{"compound": "4H-SiC(10-10) surface", "space_group": "P63mc", "system": "film thickness: 8.0 Å, termination: H", "method": "r²SCAN", "calculated VBM–CBM gap [eV]": 3.16, "measured": "bulk SiC (4H, P63mc): band gap = 3.1 eV (298 K)"}
{"compound": "orthorhombic Ca2CdSb2(010) surface", "space_group": "Pnma", "system": "6.9 Å thick", "method": "HSE", "calculated VBM–CBM gap [eV]": 0.63}
{"compound": "triclinic Nb3Te2Se4", "space_group": "P1", "method": "rVV10", "calculated VBM–CBM gap [eV]": 0.00}
{"compound": "Hf2Zr2S7Se", "space_group": "Cm", "system": "sheet, 2 layers", "method": "r2SCAN+D3(BJ)", "calculated VBM–CBM gap [eV]": 1.26}
{"compound": "orthorhombic Mg3LaY2Ag3", "space_group": "Amm2", "method": "r²SCAN", "calculated VBM–CBM gap [eV]": 0.00}
{"compound": "MnSe", "space_group": "P63mc", "system": "(10-10) surface, 14.3 Å film", "method": "r²SCAN", "remark": "not the ground state", "calculated VBM–CBM gap [eV]": 0.82, "measured": "MnSe (P63mc): band gap = 3.5 eV (nanostructure, optical gap)"}
{"compound": "orthorhombic BeHgS2(100) surface", "space_group": "Pna21", "system": "16.0 Å thick", "method": "r2SCAN+SOC", "calculated VBM–CBM gap [eV]": 2.09}
{"compound": "Sc6Si2C", "space_group": "Fm-3m", "system": "(111) surface, 5.0 Å film", "method": "HSE", "calculated VBM–CBM gap [eV]": 0.00}
{"compound": "CsCl-type LiTl", "method": "r²SCAN", "calculated VBM–CBM gap [eV]": 0.00}
{"compound": "Fe2Pd5", "space_group": "C2/c", "system": "(001) surface, 10.5 Å film", "method": "HSE", "calculated VBM–CBM gap [eV]": 0.00}
{"compound": "CsRbY2Se4", "space_group": "P-6m2", "system": "(11-20) surface, 4.2 Å film", "method": "N12-SX", "calculated VBM–CBM gap [eV]": 3.58}
{"compound": "orthorhombic Pt2B(010) surface", "space_group": "Pnnm", "system": "13.9 Å thick", "method": "vdW-DF3-opt1", "calculated VBM–CBM gap [eV]": 0.00}
{"compound": "orthorhombic ordered Cs0.5K0.5PtO2", "space_group": "Amm2", "method": "GGA-PBEsol", "calculated VBM–CBM gap [eV]": 0.00}
{"compound": "monoclinic Pb4SnSTe4(010) surface", "space_group": "Cm", "system": "9.1 Å thick", "method": "HSE03", "calculated VBM–CBM gap [eV]": 1.15}
{"compound": "Hf4Ti2PdSb", "space_group": "Pm", "method": "HISS", "calculated VBM–CBM gap [eV]": 0.00}
{"compound": "orthorhombic Nb8Ge", "space_group": "Fmmm", "method": "HISS", "calculated VBM–CBM gap [eV]": 0.00}